DFT results

* Au2HgPbTe4 (I-42m): DFT-PBEsol atomic volume 33.4 Å³ per atom
* tin(IV) oxide (Pbca, no. 61), (001)-plane biaxial strain: +0.5%: SevenNet-l3i5 (machine-learned potential) (remark: without LO-TO splitting) maximum zone-center phonon frequency (no LO-TO splitting) 647 cm⁻¹ [expt.: unstrained SnO2 (rutile (cassiterite), P42/mnm): highest zone-centre phonon 773 cm⁻¹ (Raman)]
* Mn6MoW2 (Fmmm): DFT-PBEsol (remark: doubtful: it relaxed to a cell whose proportions differ from the given one's by over 8%) net spin moment 0.77 Bohr magnetons per atom
* EuOH (R-3m, no. 166): DFT-PBEsol net spin moment 2.00 Bohr magnetons per atom
* Zr2CrMn2Fe (C2/m, no. 12): r²SCAN+rVV10 (remark: doubtful) net spin moment 0.65 Bohr magnetons per atom
* cubic antiperovskite Ca3GeO, uniaxial strain ε = -0.75% along [001]: DFT (r2SCAN) lowest q = 0 optical phonon frequency ν_opt (minus sign if imaginary) 91.44 cm⁻¹
* Mn2OsC6As6 (P-31m, no. 162): DFT-PBEsol (remark: without LO-TO splitting) maximum zone-center phonon frequency (no LO-TO splitting) 1088 cm⁻¹
* La2Cu2Al5Ga (Amm2): DFT-PBEsol DOS within ~0.4 eV of EF 0.314 states/eV per atom, isotropic shear modulus μ (Hill approximation) 58.25 GPa, VRH-averaged elastic modulus E 143.4 GPa, highest phonon frequency at q = 0 for the cell used in the calculation 339.9 cm⁻¹, energy relative to the composition-weighted average of LaCuGa3 and LaCuAl3 in their I4mm forms -20.37 meV per atom, Poisson's ratio (Voigt–Reuss–Hill average) 0.231
* Al2Ge (P-3m1, no. 164): DFT (LDA) (remark: without LO-TO splitting) maximum zone-center phonon frequency (no LO-TO splitting) 242 cm⁻¹
* CaLaAl2Si2 (P-3m1): PET-OMAD-S (machine-learned potential) formation energy -0.48 eV atom⁻¹
* tungsten diphosphide (Cmc21, no. 36), (001)-plane biaxial strain: +1%: DFT-PBEsol atomic volume 14.7 Å³ per atom [expt.: unstrained WP2 (Cmc21): volume 14.64 Å³/atom (diffraction)]
* HfNbNi (P4/nmm, no. 129): DFT (r2SCAN) atomic volume 16.7 Å³ per atom
* Rb3WO3F3 (R3, no. 146): Hartree-Fock+SOC calculated smallest direct gap 14.40 eV
* Si3CGe2 (I-4m2, no. 119): hybrid DFT (HSE06) atomic volume 17.1 Å³ per atom
* Ba3Hf3Sb2P4 (P-1): hybrid DFT (HSE06) formation energy -1.11 eV atom⁻¹
* ZrSi3C4 (R3m, no. 160): DFT-PBEsol (remark: doubtful: the cell is unstable against strain in DFT) elastic tensor component C11 321.4 GPa, elastic tensor component C12 152.7 GPa, elastic tensor component C13 79.25 GPa, elastic tensor component C33 453.6 GPa, elastic tensor component C44 -337.4 GPa